Computed values

Formula, Symmetry, System, experiment, Functional, Result
InAl5As3P3, P3m1, -, -, MS1, directionally averaged hole effective mass (harmonic mean) 0.297 mₑ
hcp Ni, P6_3/mmc, -, "Ni (Fm-3m): ordered moment 0.62 μB (for Ni, neutron scattering)", DFT-r2SCAN, electronic density of states near the Fermi level (within about 0.2 eV) 1.859 states/eV per atom; Fermi-surface average of vF 2.344 10⁵ m/s; electron spin polarization in an energy window around EF -85.11 %; maximum local spin moment 0.762 μ_B
InGa3Al2As2Sb4, P1, "uniaxially strained by +2% along [010], zero transverse strain", -, DFT-HSE06, "calculated Eg^dir 0.836 eV; total energy per atom referenced to zero strain 4.079 meV atom⁻¹; uniaxial stress (+ tensile, − compressive) 2.283 GPa"
ErTiSi, P4/nmm, +2.4% biaxial strain parallel to (110), -, HSEsol, magnetic moment per atom 1.40 μB/atom